DFT results

1. zinc-blende lithium chloride: DFT-HSE06 theoretical VBM–CBM gap 7.1 eV; vs experiment: LiCl (rock salt, Fm-3m): band gap = 9.4 eV (mostly low-temperature values)
2. SnGe2SiS5 (space group Cm): HSE06@PBE theoretical VBM–CBM gap 1.2 eV
3. GeS (germanium monosulfide), two-dimensional (2D) nanosheet: DFT-HSE06 theoretical VBM–CBM gap 1.8 eV
4. BaLa2Cu2O6 (space group I4/mmm), on the lattice of SrLa2Cu2O6: revTPSS theoretical VBM–CBM gap 0.0 eV
5. W2VCN2 (space group Cm), -3% biaxial strain in the (010) plane: DFT-PBE theoretical VBM–CBM gap 0.0 eV
6. TiSiO4 (titanium orthosilicate) (space group F-43m): DFT-HSE06 theoretical VBM–CBM gap 5.8 eV
7. Sr2MgWO6 (strontium magnesium tungstate) (space group I4/m): PBE0 theoretical VBM–CBM gap 5.1 eV; vs experiment: band gap = 3.6 eV (powder, diffuse reflectance)
8. Mo2CSi (space group R-3m): revTPSS theoretical VBM–CBM gap 0.0 eV
9. CoAgO4 (space group Amm2): PBE+rVV10L theoretical VBM–CBM gap 0.0 eV
10. Ga (gallium) (space group Fmmm): PBE+D3(BJ) theoretical VBM–CBM gap 0.0 eV; vs experiment: Ga (Cmce): band gap = 0 eV (a metal, no gap)
11. Li2Co3VO8 (space group R-3m): DFT-HSE06 (remark: doubtful: the step to a band edge, which was taken from another method's bands, may not hold here) theoretical VBM–CBM gap 2.1 eV
12. ordered PbS0.5Se0.5 (space group Pmmn), on the lattice of Sn2SSe: LDA (VWN) (remark: doubtful: the gap is so narrow that the bands may be crossed or inverted) theoretical VBM–CBM gap 0.1 eV; vs experiment: unstrained PbS0.5Se0.5 (alloy, Fm-3m): band gap = 0.33 eV (300 K)
13. ordered GeS0.8Se1.2 (space group P-3m1), +3.6% biaxial strain in the (0001) plane: vdW-DF-C09 theoretical VBM–CBM gap 0.0 eV
14. ZnCdMg2S4 (space group P4mm): DFT-r2SCAN theoretical VBM–CBM gap 1.1 eV
15. ScGa2AlN4 (space group P-42m): HSE03 theoretical VBM–CBM gap 3.4 eV
16. Al2Ga2P3As (space group Pm): DFT (LDA) theoretical VBM–CBM gap 1.2 eV
17. Sc3AlN4 (space group R-3m), -0.75% biaxial strain in the (10-10) plane: DFT-PBEsol (remark: doubtful: the gap is so narrow that the bands may be crossed or inverted) theoretical VBM–CBM gap 0.1 eV
18. AlScYN3 (space group Imm2): mBJ theoretical VBM–CBM gap 1.5 eV
19. Sc2YN3 (space group P2_1/m): DFT-r2SCAN theoretical VBM–CBM gap 0.4 eV
20. Pd4GeSn (space group P-6m2): vdW-DF-C09 theoretical VBM–CBM gap 0.0 eV
21. Li8CoO6 (space group P63cm), +2% uniaxial strain along [0001], other dimensions held: DFT-PBE (remark: doubtful) theoretical VBM–CBM gap 0.2 eV
22. MoWS3Te (space group P3m1): GW (G₀W₀@LDA) theoretical VBM–CBM gap 1.0 eV
23. TiO2 (titanium dioxide) (space group P3_221): DFT-HSE06 theoretical VBM–CBM gap 4.9 eV; vs experiment: TiO2 (anatase, I41/amd): band gap = 3.2 eV
24. FeSeS (space group Pmn2_1), +2.4% biaxial strain in the (100) plane: TPSS theoretical VBM–CBM gap 0.6 eV